Simulation summary

DFT (r2SCAN) predicts that Bi$_3$SbS$_3$ [No. 11] (-2% biaxial strain in the (100) plane) has a maximum first-shell bond length around antimony of 3.365 Å and an ε$_⊥$ (normal to the (100) plane) of 1.644 %. DFT (PBEsol) predicts that Sn$_3$As$_4$ [No. 215] (at 3 GPa) (remark: without LO-TO splitting) has a maximum zone-center phonon frequency (no LO-TO splitting) of 230 1/cm. DFT (PBEsol) predicts that PbSnBeMgAs$_4$ [No. 5] (C2 order) has a mass density of 5.422 g/cc, an average nearest-neighbour interatomic distance of 2.404 Å, a lattice constant a of 8.248 Å, a unit cell dimension b of 11.88 Å, a c lattice constant of 13.02 Å and an angle β between the conventional lattice vectors a and c of 108.4 degrees. In the lab, PbTe (phase not stated) shows a band gap of 0.31 eV (300 K, at L point). hybrid DFT (HSE06) predicts that PbTe [P63/mmc] has a calculated electronic band gap of 0.44 eV. DFT (PBEsol) predicts that WTa$_6$ [No. 12] (+1.5% biaxial strain in the (010) plane) has a mean atomic volume of 17.6 A^3/atom. HSE06+D3 predicts that C$_4$H$_5$BrN$_2$O [No. 2] (-3% biaxial strain in the (001) plane, other dimensions held) has a calculated electronic band gap of 5.10 eV. MGGAC predicts that manganese metagermanate [No. 63] (remark: not the ground state) has a magnetic moment of 1.00 μB/atom. PBEsol+DMFT predicts that Zn$_5$CoZr [No. 123] has a long-time d-shell moment in the paramagnet (maximum over sites) of 0.348 μ_B, a maximum equal-time d-shell moment of 1.348 μ_B and a quasiparticle mass enhancement factor m*/m$_b$ of 1.285. DFT (PBEsol) gives CoRu$_2$W [No. 166] an average DOS within approximately ±0.2 eV of the Fermi level of 1.163 states/eV per atom, an average band velocity magnitude at E$_F$ of 3.775 10⁵ m/s, a spin polarisation of the electronic states near the Fermi level of -26.57 % and a maximum spin magnetic moment on a single atom of 1.681 μ_B. DFT (PBEsol) gives lanthanum arsenate [No. 88] a harmonic mean of the directional hole effective masses of 2.197 mₑ. MACE-MPA-0 (machine-learned potential) gives TiNbPd8 [P4/m] an E$_{form}$ of -0.44 eV/atom. DFT (r2SCAN) predicts that Al$_5$In$_2$As$_6$Sb [No. 160] (+0.75% uniaxial strain along [1-100]) has a lattice constant a of 4.158 Å, a c lattice constant of 71.36 Å, a mass density of 4.384 g/cc, an average nearest-neighbour interatomic distance of 2.504 Å, a shortest center-to-vertex distance in the Sb coordination polyhedron of 2.645 Å and a maximum first-shell bond length around antimony of 2.706 Å. hybrid DFT (HSE06) predicts that RbYIn2I6 [R3] has a mass density of 3.919 g/cc, an average nearest-neighbour interatomic distance of 3.180 Å, a lattice constant a of 8.675 Å, a c lattice constant of 22.73 Å and an avg. 1NN shell distance (I site) of 3.039 Å. DFT (r2SCAN) gives SnZn$_2$Pt [No. 194] (on the lattice of PtZn2Ge) an average nearest-neighbour interatomic distance of 2.519 Å and an average nearest-neighbor distance at the 3-coordinate Sn site of 2.480 Å. r2SCAN+SOC gives Co$_2$TiZr$_2$Si$_3$ [No. 36] an average DOS within approximately ±0.4 eV of the Fermi level of 0.731 states/eV per atom. hybrid DFT (HSE06) predicts that CrW$_4$NbN$_6$ [No. 187] (spins ferromagnetic) (remark: doubtful) has an E$_{form}$ of -0.33 eV/atom. SevenNet-0 (machine-learned potential) gives Ba$_3$GeO [No. 221] a bulk modulus of 37 GPa. DFT (LDA) gives Ga$_5$InP$_2$Sb$_4$ [No. 156] (remark: doubtful: it includes the strain energy of another functional's geometry) an E$_{form}$ of -0.11 eV/atom. Experimentally, TaB2 (P6/mmm) has a bulk modulus of 336.3 GPa (AlB2-type hexagonal, powder, equation of state from high-pressure X-ray diffraction). DFT (r2SCAN) predicts that AlB2-type tantalum diboride has a bulk modulus of 316 GPa. DFT (r2SCAN) gives Pd$_3$CuSr$_2$P$_4$ [No. 115] an average DOS within approximately ±0.2 eV of the Fermi level of 0.372 states/eV per atom. GW (G₀W₀@r2SCAN) gives Nb2MoO8 [Cmm2] (at 7.5 GPa) a calculated electronic band gap of 2.46 eV. hybrid DFT (HSE06) gives SnCu$_4$Ag [No. 216] a calculated electronic band gap of 0.00 eV. DFT (r2SCAN) predicts that TaSiGe [No. 151] (-2.4% uniaxial strain along [0001]) has an average DOS within approximately ±0.2 eV of the Fermi level of 0.309 states/eV per atom, an elastic strain energy of 12.58 meV/atom and a uniaxial stress (+ tensile, − compressive) of -11.38 GPa. rev-vdW-DF2 predicts that arsenic(III) sulfide [No. 2] (+1.5% uniaxial strain along [010], other dimensions held) has an electron effective mass of 0.65 mₑ. PET-MAD-S 1.6 (machine-learned potential) predicts that Zn$_2$Hg$_3$Se$_5$ [No. 8] has a bulk modulus of 51 GPa. DFT (LDA) gives Zn$_2$Pt$_3$V [No. 123] a calculated electronic band gap of 0.00 eV. PET-OMat-S (machine-learned potential) gives Ni$_3$CuS$_4$ [No. 215] a mean atomic volume of 16.2 A^3/atom. optPBE-vdW gives TaMo8 [I4/mmm] (+1.5% biaxial strain in the (100) plane) an average DOS within approximately ±0.2 eV of the Fermi level of 0.589 states/eV per atom, an elastic strain energy of 10.16 meV/atom and a half-trace of the in-plane stress tensor (compression negative) of 6.839 GPa. DFT (LDA) gives Pb$_2$SeS [No. 123] a mean atomic volume of 26.2 A^3/atom. DFT (r2SCAN) gives Y$_4$N$_2$STe$_2$ [No. 12] an E$_{form}$ of -2.00 eV/atom. r2SCAN+rVV10 gives C$_7$H$_8$Te [No. 4] a harmonic mean of the directional hole effective masses of 2.342 mₑ. hybrid DFT (HSE06) gives PtFe$_3$Zr$_8$ [No. 21] a calculated electronic band gap of 0.00 eV.